DFT results

At the DFT (r2SCAN) level, trigonal NiGa2Se4 in P-3m1 shows a computed energy gap of 0.9 eV.

According to r²SCAN+rVV10, trigonal Sr2MgH6 in P-3 has a ρ of 3.15 g/cm^3, an energy above the lowest-energy combination of other phases of -2 meV atom⁻¹ and an atomization energy per atom of 2.76 eV atom⁻¹.

According to DFT (r2SCAN), hexagonal Sc2MgO in P63/mmc has a ρ(300 K) for 8 nm × 8 nm wire from r2SCAN of 30.6 μΩ-cm.

According to r²SCANh, monoclinic lanthanum tantalate in P21/c has a high-frequency relative permittivity of 4.47, a lowest zone-centre optical mode frequency of 36 1/cm and a highest zone-centre vibrational frequency including the LO shift of 880 1/cm. In experiments on it, the electronic permittivity is 4.63 (monoclinic P21/c, ceramic, 300 K, infrared reflectivity fit).

At the r²SCAN+rVV10 level, orthorhombic Zn3TeS2 in Fdd2 shows a magnetization M of 0.0 μB per atom.

According to r²SCAN+rVV10, orthorhombic In5Te3 in Cmcm has a bandwidth of hyperbolic dispersion of 0.00 eV, a CIE 1976 a,b chroma of 2, a CIELAB lightness of 82, an a* (+ red, − green) of -1, a colour coordinate b* of -2 and a plasma energy (minimum over polarisation directions) of 2.12 eV.

At the DFT (r2SCAN) level, a (30-31)-oriented hexagonal TbPd2Cu3 surface in P6/mmm shows a γ_surf of 1.6 J/m^2.

According to r²SCAN0, baddeleyite-type scandium oxyfluoride has a computed energy gap of 7.6 eV.

At the r²SCAN+rVV10 level, a (21-30)-oriented trigonal Rb2Tl4O7 surface in P-31m shows a γ_surf of 0.7 J/m^2.

At the r²SCANh level, Ba2SrUO6 in P21/c shows a computed lowest direct bandgap of 3.60 eV, a ρ of 6.68 g/cm^3 and an energy above the lowest-energy combination of other phases of -32 meV atom⁻¹.

At the DD-r²SCANH with spin-orbit coupling level, ilmenite-type ZnGeO3 in R-3 shows a computed energy gap of 5.6 eV.

According to Eliashberg theory (on r²SCAN's linear response, with PBEsol's spin-orbit correction), monoclinic Hf4Zn2O in C2/m has a ξ0 (clean limit, r2SCAN + any SOC correction) of 81 nm, a λ × mean-squared phonon energy from r2SCAN (SOC correction included, if any) of 224 meV² and a logarithmic average phonon frequency ω_log in r2SCAN, including any spin-orbit correction of 12.7 meV.

At the DFT (r2SCAN) level, monoclinic Ba3NF3 in P21/m shows a magnetization M of 0.0 μB per atom.

At the DFT (r2SCAN) level, Mg2NiTa2O8 in C2/m (temperature: 300, grain: 50) shows a 4-phonon to total scattering rate ratio for heat-carrying modes (phonon BTE, r2SCAN, 300 K) of 9.9 %, a MFP below which phonons contribute 50% of κ_lat at 300 K (r²SCAN, BTE) of 38.7 nm and a proportion of κ_lat remaining with grain-boundary scattering in 50 nm grains at 300 K (r²SCAN meta-GGA) of 52.6 %.

At the DFT (r2SCAN) level, monoclinic SrMg3SnN4 in Cm shows an ε_elec from r2SCAN of 5.62.

According to r²SCAN+U, tetragonal SrNi2V2O8 in I41cd has a lowest zone-centre optical mode frequency of 53 1/cm.

According to an optimally tuned hybrid (PBE-based), monoclinic Al5As3Se3 in Cm has a tuned short-range exact-exchange mixing parameter of 39.0 % and a spread of the Wannier function used for tuning of 2.33 Å².

At the r²SCAN+rVV10 level, orthorhombic germanium monoxide in P212121 shows a rigidity modulus of 22 GPa and a Young's modulus (Y) of 55 GPa.

At the DFT (r2SCAN) level, tetragonal BaTiN2 in P4/nmm shows a ρ of 5.55 g/cm^3, an energy above the lowest-energy combination of other phases of -117 meV atom⁻¹ and an atomization energy per atom of 5.60 eV atom⁻¹.

At the r²SCAN, from the optical spectrum level, hexagonal Nb2Mn3Al in P63/mmc (wavelength: 633, thickness: 10) shows a Drude plasma energy ħω_p of 1.70 eV.

According to DFT (r2SCAN), orthorhombic Ti4SiC2 in Cmcm has a rigidity modulus of 106 GPa and a Young's modulus (Y) of 262 GPa.

At the DFT (r2SCAN) level, the (20-1) surface of Li6In3Sn in P21/m shows a γ_surf of 0.6 J/m^2.

At the hybrid DFT (HSE06) level, CuHg2GaTe4 in I-42m shows a computed lowest direct bandgap of 0.59 eV.

At the DFT (r2SCAN) level, a (3 1 1)-oriented Ti2Ni-type Hf2Co surface (no spin) shows a γ_surf of 2.1 J/m^2.

According to DFT (r2SCAN), orthorhombic MgRh2P in Cmcm has a formation enthalpy of -0.7 eV atom⁻¹.

At the Eliashberg theory (on r²SCAN's linear response, with PBEsol's spin-orbit correction) level, W2Si in I4/mcm shows a ξ0 (clean limit, r2SCAN + any SOC correction) of 164 nm, a λ × mean-squared phonon energy from r2SCAN (SOC correction included, if any) of 274 meV² and a logarithmic average phonon frequency ω_log in r2SCAN, including any spin-orbit correction of 16.7 meV.

According to DFT (r2SCAN), cubic WTc2Si in Fm-3m has a magnetization M of 0.0 μB per atom.

At the Meep, on r²SCAN level, Na3Mn4Te6 in C2/m shows a dense L/S contrast of the mask of 97.2 % and a best focus (BF) difference between two pitches on the photomask of 5.3 nm.

At the the Bethe-Salpeter equation for an X-ray absorption spectrum (on r²SCAN's bands) level, tetragonal ordered CdSe0.5S0.5 in I-42d shows a BSE absorption cross-section at the first S K-edge peak of 0.30 Mb.

At the DFT (r2SCAN) level, a (1 0 0)-oriented orthorhombic SrZr2O5 surface in Pnma shows a γ_surf of 0.9 J/m^2.

At the DFT (r2SCAN) level, a (0 4 1)-oriented orthorhombic HfZr2Bi3 surface in Cmcm (remark: perhaps lowered by a distortion) shows a γ_surf of 0.8 J/m^2.

According to DFT (r2SCAN), YRhGa in Pnma has a rigidity modulus of 29 GPa and a Young's modulus (Y) of 81 GPa.